Computed values

PtNb₂S₆ (P-3m1) | DFT (r2SCAN) (remark: the magnetic order is undecided) | largest site-resolved magnetic moment: 0.43 Bohr magnetons | magnetic polarization J: 0.10 T | unsigned degree of spin polarisation at EF: 79 % | ferromagnetic stabilization energy relative to the lowest competing magnetic order: 0.0 meV per magnetic atom
Al₃Au₂AgO₆ (C2/m) | DFT (r2SCAN) | B0: 187 GPa
SnNi (31-2) (C2/m), no spin | DFT (r2SCAN) | workfunction: 4.6 eV
WVCa₂O₆ (P2₁/c) | r²SCAN+U | volume: 12 Å³ per atom
GaTbBa₂Se₅ (Cmc2₁) | hybrid DFT (HSE06) | E_f: -1.9 eV per atom
IrNi₈ (I4/mmm) | DFT (r2SCAN) | mass density: 11.06 g/cm^3 | E_compound − E_competing phases: 10 meV per atom | cohesive energy per atom: 4.92 eV per atom | DOS at the Fermi level: 1.01 per eV per atom
MnCu₂N₂ (R-3m) | DFT (r2SCAN) | net magnetic moment μ: 0.4 μB/atom
MgZnGeO4 (P4122) | hybrid DFT (HSE06) | calculated VBM–CBM gap: 4.7 eV
Dy₂NaRbO₄ (R-3m) | DFT (r2SCAN) | B0: 91 GPa
LaPI (C2/m) | hybrid DFT (HSE06) | calculated min. direct gap: 1.09 eV | calculated Eg (with SOC): 0.64 eV
MnNiF₈ (P2₁2₁2) | r²SCAN+rVV10 | E_f: -2.1 eV per atom
X1-yttrium oxyorthosilicate | hybrid DFT (HSE06) | calculated min. direct gap: 6.70 eV | calculated Eg (with SOC): 6.52 eV [measured: Y2SiO5 (C2/c): optical gap 6.69 eV (8 K)]